Computed values

1. Janus SnSSe: B3PW91 theoretical bandgap energy 1.82 eV; vs experiment: SnSSe (alloy, P-3m1): band gap = 1.59 eV (nanostructure, diffuse reflectance)